First-principles data

| Formula | Symmetry | System | Method | Remark | Result | experimental value |
|---|---|---|---|---|---|---|
| Al₂GaInP₄ | Cm, #8 | under biaxial strain of -4.5% in the (001) plane | PBEsol | - | longest distance from Ga to its first shell of neighbours 2.375 Å; strain normal to the (001) plane 3.966 % | - |
| AuInSn | Cm, #8 | under biaxial strain of +1% in the (001) plane | LDA | - | density of states within about 0.2 eV of the Fermi level 0.328 states/eV per atom; energy relative to the unstrained cell 1.147 meV/atom; mean in-plane stress, positive in tension 0.940 GPa | - |
| Ge₂PbTa | Pmm2, #25 | - | AM05 | - | lowest optical phonon at the zone centre (negative if imaginary) -81.24 cm⁻¹ | - |
| SiO2 | P6222 | - | SevenNet-0 (machine-learned potential) | - | volume 14.0 Å³/atom | volume 13.23 Å³/atom (diffraction) |
| GePt₃ | C2/m, #12 | pressure: 3 GPa | r²SCAN | doubtful | density of states within about 0.2 eV of the Fermi level 0.210 states/eV per atom | - |
| CuGaO₂ | P3m1, #156 | pressure: 4 GPa | r²SCAN | - | density of states within about 0.2 eV of the Fermi level 0.338 states/eV per atom; mean Fermi velocity 1.489 10⁵ m/s; spin polarisation near the Fermi level -56.52 %; largest spin moment on one atom 0.155 μB | - |
| MgN₂Sn | Ima2, #46 | - | optB88-vdW | doubtful: the gap is so narrow that the bands may be crossed or inverted | calculated smallest direct gap 0.048 eV | MgN2Sn (alloy, Fm-3m): band gap 2.3 eV |
| As₂B₃Ga₂N₃ | Cm, #8 | pressure: 4 GPa | PBE | - | longest distance from B to its first shell of neighbours 1.672 Å; change in volume -2.439 % | - |
| C₂TaZr | P-3m1, #164 | - | PBEsol | - | lattice constant a 3.218 Å; lattice constant c 15.78 Å; density 10.43 g/cm³; mean distance to the nearest neighbour 2.263 Å | - |
| AsGaInN | R3m, #160 | under biaxial strain of +2% in the (11-20) plane | MS2 | - | density of states within about 0.2 eV of the Fermi level 0.336 states/eV per atom | - |
| GeSSe₂Sn₃Te | - | two-dimensional crystal | PBEsol | - | calculated band gap 0.99 eV | - |
| B27 BFe | - | - | PBE | - | magnetic moment 0.58 μB/atom | net moment 0.55 μB/atom (from magnetic isotherms, on a polycrystal) |
| Mn₃Ni₄O₁₂Pb | Im-3, #204 | - | PBE+U | - | formation energy -1.36 eV/atom | - |
| Li2WO4 | Fd-3m | - | HSE06@PBE | - | calculated smallest direct gap 6.544 eV | - |
| Fe₁₇Th₂ | R-3m, #166 | - | MACE-MPA-0 (machine-learned potential) | - | volume 13.9 Å³/atom | volume 13.95 Å³/atom (diffraction) |
| ordered Si₀.₅Ge₀.₂₅Sn₀.₂₅ | Pmm2, #25 | under biaxial strain of +1% in the (001) plane | PET-MAD-S 1.6 (machine-learned potential) | without LO-TO splitting | highest zone-center phonon 445 cm-1 | - |
| Fe₂Ni₃Pt₃ | Cmmm, #65 | - | EAM (force field) | without LO-TO splitting | highest zone-center phonon 266 cm-1 | - |
| ordered W₀.₅Mo₀.₅O₃ | - | two-dimensional crystal, uniaxial strain of +1.2% parallel to the shortest primitive vector | PW91 | doubtful | ionization potential 7.96 eV | - |
| β-HgS | F-43m | - | MACE-MPA-0 (machine-learned potential) | - | shear modulus (Hill average) 15.16 GPa; Young's modulus (Hill average) 41.17 GPa; elastic constant C11 58.37 GPa; elastic constant C12 43.43 GPa; elastic constant C44 24.25 GPa; Poisson's ratio (Hill average) 0.358 | C11 81.3 GPa (cubic), C12 62.2 GPa (β, 300 K), C44 26.4 GPa (cubic) |
| cubic O₃SrTi | Pm-3m, #221 | +1.6% uniaxial deformation along [111] | PBEsol | - | calculated smallest direct gap 2.125 eV | unstrained O3SrTi (cubic perovskite, Pm-3m): smallest direct gap 3.75 eV |
| O₆Pb₂TiZr | I4mm, #107 | +1% uniaxial deformation along [100] | PBE | - | lattice constant c 8.534 Å; density 7.709 g/cm³; mean distance to the nearest neighbour 2.057 Å; shortest distance from Ti to its first shell of neighbours 1.805 Å; longest distance from Ti to its first shell of neighbours 1.993 Å; mean transverse strain -0.643 % | - |
| ordered MnS₀.₅Te₀.₅ | R-3m, #166 | -1.2% uniaxial deformation along [0001] | PET-OMat-S (machine-learned potential) | - | energy relative to the unstrained cell 0.971 meV/atom; uniaxial stress, positive in tension -1.253 GPa | - |
| CuAu-I-type MnPd | - | - | PBE | - | lattice constant a 2.848 Å; lattice constant c 3.648 Å; density 9.055 g/cm³; mean distance to the nearest neighbour 2.717 Å | a = 2.877, c = 3.585 Å (diffraction) |
| ordered BeTe₀.₇₅Se₀.₂₅ | P-43m, #215 | - | r²SCAN | - | electron effective mass 0.38 m_e | - |
| C₂GeIn₄ | R3m, #160 | pressure: 8 GPa | r²SCAN+rVV10 | - | volume 18.2 Å³/atom | - |
| Sr2HfZrO6 | P4/mbm | +2.4% biaxial strain in the (001) plane | PBE | - | energy relative to the unstrained cell 13.32 meV/atom; mean in-plane stress, positive in tension 6.323 GPa | - |
| GeBiSbSe4 | - | sheet | PBEsol | - | formation energy -0.25 eV/atom | - |
| Co₂Ni₃Si₁₀ | I4/mmm, #139 | - | MACE-MPA-0 (machine-learned potential) | without LO-TO splitting | highest zone-center phonon 360 cm-1 | - |
| O₂Se | Pmc2₁, #26 | - | PBE+D3 | - | volume 15.4 Å³/atom | O2Se (P42/mbc): volume 14.58 Å³/atom (139 K, diffraction) |
| PbBi2ZrO6 | R3 | R3 order with 40% unlike pairs | LDA | - | lattice constant a 6.027 Å; lattice constant c 14.23 Å; density 9.042 g/cm³; mean distance to the nearest neighbour 2.171 Å | - |
| Ga8P7As | R3 | +2% biaxial strain in the (0001) plane, other dimensions held | SevenNet-l3i5 (machine-learned potential) | - | energy relative to the unstrained cell 7.713 meV/atom; mean in-plane stress, positive in tension 3.034 GPa | - |
| YLuO3 | P3m1 | - | PBE | - | electron effective mass 0.45 m_e | - |